Crystal  Symmetry  Case  experiment  Method  Formation enthalpy [eV/atom]
monoclinic Ir4B  P21/m  -  -  DFT-r2SCAN  -0.07
Sm2Mn2AlGe2Si  Amm2  -  -  DFT-r2SCAN  -0.64
monoclinic FeBiO3  Pm  -  -  DFT-HSE06  -1.43
trigonal InTiC  P3m1  -  -  DFT-r2SCAN  -0.27
Si2Sb2Te  P2/c  -  -  r2SCAN+rVV10  -0.01
monoclinic HfBa3Se5  C2/c  -  -  DFT-r2SCAN  -2.14
Cu5C2S  P-1  -  -  DFT-r2SCAN  -0.01
monoclinic HfPdBi2Se6  P21  -  -  r2SCAN+rVV10  -0.68
BaNiC  I4/mmm  -  -  DFT-r2SCAN  0.22
rutile-type FeF2  -  -  formation enthalpy = -705.8 kJ/mol (rutile type, 298 K)  r2SCAN+U  -2.54
Ni2ZrS4  P3m1  -  -  r2SCAN+rVV10  -1.02
CoTiO3  R3c  -  CoTiO3 (R-3): formation enthalpy = -1208 kJ/mol (298 K, Kubaschewski's thermochemical tables)  r2SCAN+U  -2.49
orthorhombic Fe3MnBi2BaKO10  Pmm2  -  -  DFT-r2SCAN  -1.79
monoclinic BeCdO2  P21/c  -  -  DFT-r2SCAN  -2.08
In3AlBi4  I-42m  -  -  r2SCAN+rVV10  -0.02
InGe3N5  P21  -  -  DFT-r2SCAN  -0.02
triclinic TiCrCuO4  P-1  -  -  r2SCAN+U  -2.37
GeMoO5  P-1  no spin  -  r2SCAN+rVV10  -1.97
Ge2Te  R-3m  -  -  r2SCAN+rVV10  0.05
Ti5VCrBi  Pmm2  -  -  DFT-PBEsol  0.03
monoclinic ZrPb3O5  P21/c  -  -  r2SCAN+rVV10  -2.06
rhombohedral In2MgSb2  R-3m  -  -  r2SCAN+rVV10  -0.20
triclinic SnCu4Te4  P-1  -  -  r2SCAN+rVV10  -0.10
orthorhombic MoMgSb2  Pmma  -  -  r2SCAN+rVV10  -0.04
orthorhombic SnFe3Mg3Ge2  Pmmn  -  -  DFT-r2SCAN  -0.10
triclinic Be4Si2BPN8  P1  -  -  DFT-r2SCAN  -1.26
orthorhombic CoMn2Y  Cmcm  -  -  DFT-r2SCAN  -0.10
tetragonal Al3RuCr  P4/nmm  -  -  DFT-r2SCAN  -0.49
Li4MgZnO4  I-42m  -  -  DFT-r2SCAN  -2.01
monoclinic Mn4Bi2O9  C2/c  -  -  DFT-r2SCAN  -1.79
Ba2Ge  Pnma  -  -  DFT-r2SCAN  -0.60
trigonal CuSi2  P-3m1  -  -  DFT-r2SCAN  0.20